C6N3S2F4 (C2/c): theory against experiment

Volume. Calculations give 12.63 Å³/atom with r2SCAN+rVV10. Experiment gives 13.14 Å³/atom (90 K, diffraction).